First-principles data

B₂Al₁₀AsP₇Sb₄ (space group Cm, no. 8) was studied in SevenNet-0 (machine-learned potential) (remark: without LO-TO splitting), where its highest Γ-point phonon frequency equals 718 cm^-1.
Within PET-OMat-S (machine-learned potential), MgNa2SiSe4 (space group I-42m) (remark: without LO-TO splitting) is found to have a highest Γ-point phonon frequency of 421 cm^-1.
Within Stillinger-Weber (force field), Cd2Hg2SSe2Te (space group Amm2) (remark: without LO-TO splitting) is found to have a highest Γ-point phonon frequency of 333 cm^-1.
Within SevenNet-0 (machine-learned potential), ZrC₁₂ (space group Fm3̄m, no. 225) (lattice parameters set to ZrB₁₂ values) (remark: without LO-TO splitting) is found to have a highest Γ-point phonon frequency of 1003 cm^-1.
Within HSE06, Zr₄N₂O₅ (space group I4cm, no. 108) (remark: without LO-TO splitting) is found to have a highest Γ-point phonon frequency of 776 cm^-1.
Hg₂Zn₃SSe₄ (space group R3m, no. 160) was studied in MACE-MPA-0 (machine-learned potential) (remark: without LO-TO splitting), where its highest Γ-point phonon frequency equals 285 cm^-1.
Within r2SCAN, Au₂ZnSiSe₂Te₂ (space group C2, no. 5) (remark: without LO-TO splitting) is found to have a highest Γ-point phonon frequency of 369 cm^-1.
Within PET-OMAD-S (machine-learned potential), Sc₂TeN (space group P4/mmm, no. 123) (remark: without LO-TO splitting) is found to have a highest Γ-point phonon frequency of 406 cm^-1.
C18H10F3NO6S4 (space group P-1) (at 2 GPa) was studied in PET-OMat-S+D3(BJ) (machine-learned potential) (remark: without LO-TO splitting), where its highest Γ-point phonon frequency equals 3164 cm^-1.
As measured, CS2 (Cmce) at ambient pressure has a highest zone-centre phonon of 1530 cm⁻¹ (ATR infrared). Within LDA, CS2 (space group P42/mnm) (at 4 GPa) (remark: without LO-TO splitting) is found to have a highest Γ-point phonon frequency of 1531 cm^-1.
ZrIr₂Si₂ (space group I4/mmm, no. 139) was studied in SevenNet-l3i5 (machine-learned potential) (remark: without LO-TO splitting), where its highest Γ-point phonon frequency equals 524 cm^-1.
Within PET-OMat-S (machine-learned potential), Pd₃Fe (space group P6₃/mmc, no. 194) (remark: without LO-TO splitting) is found to have a highest Γ-point phonon frequency of 222 cm^-1.
Within SevenNet-0 (machine-learned potential), W₂Ru₇Ni (space group P3m1, no. 156) (remark: without LO-TO splitting) is found to have a highest Γ-point phonon frequency of 264 cm^-1.
Within PET-OMat-S (machine-learned potential), ZnHgSeTe (space group Pmm2, no. 25) (remark: without LO-TO splitting) is found to have a highest Γ-point phonon frequency of 168 cm^-1.
Within SevenNet-0 (machine-learned potential), Ba₂SrY₃Ag₃Al₃ (space group Imm2, no. 44) (remark: without LO-TO splitting) is found to have a highest Γ-point phonon frequency of 161 cm^-1.
Zr₄Ir₃RhPt₄Zn₄ (space group P4̄3m, no. 215) was studied in MACE-MPA-0 (machine-learned potential) (remark: without LO-TO splitting), where its highest Γ-point phonon frequency equals 210 cm^-1.